tetragonal Cu5SnSi [P4/mmm] by PET-OMat-S (machine-learned potential) → volume 14.3 Å³/atom
orthorhombic aluminum tetraoxycarbide (Al4CO4) [Cmc2_1], uniaxial [100] strain of -0.5% by HSE06 → volume 12.4 Å³/atom; vs lab value: unstrained Al4CO4 (Cmc21): volume 12.46 Å³/atom (diffraction)